With BEEF-vdW, we obtain for Sn in R-3m a DOS near E<sub>F</sub> (about ±0.2 eV) of 0.577 states/eV per atom and a mean Fermi speed of 11.86 10⁵ m/s. Calculations on Hf2 S5 Se1 Sn1 in P3m1 (biaxial ε<sub>∥</sub> = -3%, (0001) plane) with TASK yield a hole eff. mass (directional harmonic avg.) of 0.336 m₀. With PET-OMAD-S (machine-learned potential), we obtain for Cd1 Ta8 in I4/mmm an enthalpy of formation of 0.10 eV/atom. With HSEsol, we obtain for Fe2 Mn1 Pd1 Pt2 in P4mm (remark: not the ground state) a computed bandgap of 0.00 eV. Calculations on HfZrCr4 in P-3m1 with OFR2 yield a computed bandgap of 0.00 eV. With GGA-PBEsol, we obtain for Y6Ag4AlGa in C2/m (+0.8% biaxial strain in the (010) plane) a DOS near E<sub>F</sub> (about ±0.4 eV) of 0.849 states/eV per atom, a strain energy E<sub>s</sub> of 1.135 meV atom⁻¹ and a mean in-plane stress σ<sub>∥</sub> (positive = tensile) of 0.909 GPa. With r2SCAN meta-GGA, we obtain for Al2 Y3 Zn4 in C2/m an enthalpy of formation of -0.50 eV/atom. Calculations on Ag1 Ga1 Hg2 Te4 in I-42m with r2SCAN meta-GGA yield an enthalpy of formation of -0.27 eV/atom. Calculations on Al1 Ca5 Pb4 in P4/mmm with PET-MAD-S 1.6 (machine-learned potential) yield an average volume per atom of 29.3 Å³ per atom. Calculations on Ca4SbAsBr2 in I-4m2 with DFT-LDA yield a hole eff. mass (directional harmonic avg.) of 0.400 m₀. With GGA-PBEsol, we obtain for Ag1 Pt2 Sc1 in P4/mmm a bulk modulus K of 185 GPa. With OFR2, we obtain for ordered Ta<sub>0.5</sub>Nb<sub>0.5</sub>Co<sub>2</sub>Mo in P-4m2 (constrained to the TaNbW<sub>4</sub>Mo<sub>2</sub> lattice) a net magnetization of 1.12 μB/atom. Calculations on Co2 Pt1 in P-3m1 (under biaxial strain of +2% in the (0001) plane, other dimensions fixed) with GGA-PBEsol (remark: doubtful) yield a magneto-crystalline anisotropy energy per atom (positive values indicate an easy axis) of 0.006 meV atom⁻¹ and a MCA energy density (+ easy axis, − easy plane) of 0.075 MJ/m³. With HSE06+D3(BJ), we obtain for Sb2AsO2 in C2/m (remark: doubtful: it includes the strain energy of another functional's geometry) an enthalpy of formation of -0.71 eV/atom. With PET-OMat-S+D3(BJ) (machine-learned potential), we obtain for CClN in I4mm (at 6 GPa) an average volume per atom of 16.6 Å³ per atom. Experiment gives CClN (Pmmn) at ambient pressure a volume of 21.63 Å³/atom (diffraction). With GGA-PBEsol, we obtain for Ga2 Lu3 Ru1 Zn3 in P-62m (remark: without LO-TO splitting) a highest phonon wavenumber at q = 0 (without LO–TO splitting) of 201 cm⁻¹. With PBEsol+DMFT, we obtain for Mn1 S2 Se2 W1 in P-3m1 a largest paramagnetic-state d-shell local moment at long times of 2.872 Bohr magnetons and a largest equal-time local magnetic moment of any d shell of 3.157 Bohr magnetons. Calculations on Fe2 Hf1 In1 in P4/mmm with r2SCAN meta-GGA (remark: doubtful) yield an average volume per atom of 16.5 Å³ per atom. With DFT-LDA, we obtain for Cs3 F1 Po1 in Pm-3m a lowest optical phonon frequency at Γ (imaginary shown as negative) of 40.68 cm⁻¹. With HSE06 hybrid DFT, we obtain for ordered Mg<sub>0.5</sub>Cd<sub>0.5</sub>Te in P-4m2 a mass density of 4.718 g/cc, a ⟨d<sub>NN</sub>⟩ of 2.812 angstrom, an a-axis lattice constant of 4.610 angstrom, a lattice parameter c of 12.98 angstrom and an average distance from the Te site to its 4 nearest neighbors of 2.819 angstrom. Calculations on ordered Ga<sub>0.5</sub>In<sub>0.5</sub>As<sub>0.75</sub>Sb<sub>0.25</sub> in P3m1 with DFT-LDA yield a DOS near E<sub>F</sub> (about ±0.2 eV) of 0.032 states/eV per atom. Calculations on Hf3Co2Ni2Si5 in Pmm2 (at 12 GPa) with r2SCAN meta-GGA yield an a-axis lattice constant of 3.878 angstrom, a cell length b of 7.867 angstrom, a lattice parameter c of 5.600 angstrom, a mass density of 8.856 g/cc, a ⟨d<sub>NN</sub>⟩ of 2.328 angstrom and a shortest bond length from Si to its first coordination sphere of 2.249 angstrom. With rev-vdW-DF2, we obtain for N in Immm (pressure: 1.5 GPa) (remark: doubtful) a hole eff. mass (directional harmonic avg.) of 4.241 m₀. With r2SCAN meta-GGA, we obtain for La1 Pd6 Zr1 in P4/mmm (uniaxial [100] strain of +1.5%, laterally clamped) a DOS near E<sub>F</sub> (about ±0.2 eV) of 0.184 states/eV per atom, a strain energy E<sub>s</sub> of 2.665 meV atom⁻¹ and a uniaxial normal stress (compression negative) of 3.264 GPa. With r2SCAN meta-GGA, we obtain for B2 Ir1 in Pmmn (pressure: 15 GPa) an average volume per atom of 9.1 Å³ per atom. With PET-OMat-S (machine-learned potential), we obtain for B3 Li1 S5 in P1 a lowest optical phonon frequency at Γ (imaginary shown as negative) of 102.7 cm⁻¹. Calculations on C<sub>27</sub>H<sub>22</sub>N<sub>2</sub>O in P-1 (pressure: 1 GPa) with DD-r²SCANH yield a computed E<sub>g</sub>^dir of 3.506 eV. Calculations on As1 Au1 Se2 Y4 in P2/m with OFR2 yield a DOS near E<sub>F</sub> (about ±0.2 eV) of 0.566 states/eV per atom. Calculations on B4 Cr1 V1 in Pmma with r²SCAN+rVV10 yield a net magnetization of 0.36 μB/atom. Calculations on Ti2FeCu9 in P4/mmm with HSE06 hybrid DFT (remark: doubtful: it relaxed to a cell whose proportions differ from the given one's by over 8%) yield a computed bandgap of 0.00 eV. Calculations on C40 TaGe<sub>2</sub> with r2SCAN meta-GGA yield an average volume per atom of 16.0 Å³ per atom. Experimentally, it has a volume of 15.79 Å³/atom (diffraction). With PET-OMAD-S (machine-learned potential), we obtain for ordered In<sub>0.4</sub>Sc<sub>0.2</sub>Al<sub>0.4</sub>N in I-4m2 a bulk modulus K of 158 GPa.